Simulation summary

When NdIrGe [Pnma] is calculated with PBE (remark: 4f levels left out), the calculated band gap is 0.00 eV. When AgFeOF2 [Ima2] is calculated with r2SCAN+U, the calculated band gap is 1.87 eV. We ran r2SCAN+D4 on LaBr3 [P6_3/mmc] and found that its calculated band gap is 3.24 eV. Measurements on LaBr3 (P63/m) find a band gap of 5.9 eV. When Rb2KGaF6 [R3] is calculated with HSE06, the calculated band gap is 8.16 eV. When CoP2 [P2_1/c] is calculated with HSE06, the calculated band gap is 0.77 eV. When it is measured, the band gap is 0.34 eV (powder, temperature dependence of resistivity). When NdTcB2O8 [P-1] (without spin polarization) is calculated with r2SCAN+rVV10 (remark: 4f levels left out), the calculated band gap is 3.73 eV. When RbVMoF6 [Pmmm] is calculated with r2SCAN+U+rVV10, the calculated band gap is 1.88 eV. When Rb2KBiBr6 [I4/m] is calculated with DD-RSH-CAM with spin-orbit coupling, the calculated band gap is 4.87 eV. We ran r2SCAN on orthorhombic CaVO3 [Pnma] and found that its calculated band gap is 0.00 eV. We ran HSE06 on CsAuF4 [Immm] and found that its calculated band gap is 4.92 eV. When Ag2WTe4 [I-42m] is calculated with HSE06, the calculated band gap is 0.98 eV. We ran GW (G0W0 from r2SCAN) on Zn3HfTaN5 [P21] (start: r²SCAN) and found that its calculated band gap is 3.61 eV.